DFT results

Measurements on ThSi2 (P6/mmm) find a volume of 20.38 Å³/atom (diffraction). DFT (r2SCAN) gives AlB2-type thorium disilicide a cell volume per atom of 20.4 A^3/atom.
DFT (r2SCAN) gives Co8Ge (space group I4/mmm) a cell volume per atom of 11.2 A^3/atom.
DFT (r2SCAN) predicts that Hf4TiN5 (space group R-3m) has a cell volume per atom of 11.2 A^3/atom.
r²SCAN+rVV10 gives AgZn2AlTe4 (space group I-42m) a cell volume per atom of 29.2 A^3/atom.
DFT (r2SCAN) gives RuIr (space group P-6m2) a cell volume per atom of 13.8 A^3/atom.
DFT (r2SCAN) gives ThCo2Sn2 (space group P4/nmm) a cell volume per atom of 19.9 A^3/atom.
Experiment gives Ge (Fd-3m) a volume of 22.63 Å³/atom (298 K, diffraction). r²SCAN+rVV10 gives alpha-germanium a cell volume per atom of 22.6 A^3/atom.
In experiments on K2TeCl6 (Fm-3m), the volume is 28.96 Å³/atom (diffraction). r²SCAN+rVV10 gives K2TeCl6 (space group P21/c) a cell volume per atom of 28.4 A^3/atom.
DFT (r2SCAN) gives Ti4AlC3 (space group P63/mmc) a cell volume per atom of 12.1 A^3/atom.
DFT (r2SCAN) gives Sc4Al2O9 (space group P21/c) a cell volume per atom of 11.5 A^3/atom.
r²SCAN+rVV10 predicts that As2TeS2 (space group C2/m) has a cell volume per atom of 24.7 A^3/atom.
hybrid DFT (HSE06) predicts that orthorhombic perovskite CaVO3 has a cell volume per atom of 10.7 A^3/atom.
In experiments on BaZnO2 (P3121), the volume is 17.00 Å³/atom (diffraction). DFT (r2SCAN) gives barium zincate (space group P3121) a cell volume per atom of 16.8 A^3/atom.
Experimentally, RbNa2BO3 (Pmmn) has a volume of 13.81 Å³/atom (diffraction). DFT (r2SCAN) predicts that RbNa2BO3 (space group Pmmn) has a cell volume per atom of 13.6 A^3/atom.
When Ti3SiC2 (P63/mmc) is measured, the volume is 11.89 Å³/atom (diffraction). DFT (r2SCAN) predicts that titanium silicocarbide MAX phase (no spin) has a cell volume per atom of 12.0 A^3/atom.
DFT (r2SCAN) gives YSc(BO3)2 (space group R-3) a cell volume per atom of 10.9 A^3/atom.
DFT (r2SCAN) gives La3Pd4Zn4 (space group Immm) a cell volume per atom of 20.5 A^3/atom.
DFT (r2SCAN) gives SrMg4Au (space group Pmma) a cell volume per atom of 25.4 A^3/atom.
In the lab, Fe4O3(AsO4)2 (P-1) shows a volume of 11.08 Å³/atom (diffraction). r²SCANh predicts that angelellite (Fe4O3(AsO4)2) (space group P-1) has a cell volume per atom of 11.1 A^3/atom.
r²SCAN+rVV10 predicts that NaRh(SO4)2 (space group C2/m) has a cell volume per atom of 11.8 A^3/atom.
DFT (r2SCAN) gives La3InO6 (space group Cmc21) a cell volume per atom of 16.5 A^3/atom.
DFT (r2SCAN) gives Ti4MnRu3 (space group P4/mmm) (no spin) a cell volume per atom of 14.1 A^3/atom.
DFT-PBEsol predicts that Mg2Ni7 (space group C2/m) has a cell volume per atom of 12.0 A^3/atom.
hybrid DFT (HSE06) predicts that BaLa2Y2O7 (space group Cmc21) has a cell volume per atom of 16.5 A^3/atom.
In the lab, TiCo2 (Fd-3m) shows a volume of 12.55 Å³/atom (diffraction). DFT (r2SCAN) gives C36 TiCo2 (space group P63/mmc) a cell volume per atom of 12.4 A^3/atom.
In the lab, ZrNBr (Pmmn) shows a volume of 21.37 Å³/atom (diffraction). r²SCAN+rVV10 predicts that ZrNBr (space group R-3m) has a cell volume per atom of 18.7 A^3/atom.
r²SCAN+rVV10 predicts that CuVAs2S6 (space group P1) has a cell volume per atom of 20.3 A^3/atom.
DFT (r2SCAN) gives Ta2AuAl3 (space group P63/mmc) a cell volume per atom of 15.8 A^3/atom.
DFT (r2SCAN) predicts that BaPd5 (space group P6/mmm) has a cell volume per atom of 19.3 A^3/atom.
DFT (r2SCAN) gives Mn6RhPt (space group P4/mmm) a cell volume per atom of 14.2 A^3/atom.
DFT (r2SCAN) gives Ni4Pd (space group I4/mmm) a cell volume per atom of 11.5 A^3/atom.
DFT (r2SCAN) predicts that Y2GaS (space group Cmcm) has a cell volume per atom of 22.5 A^3/atom.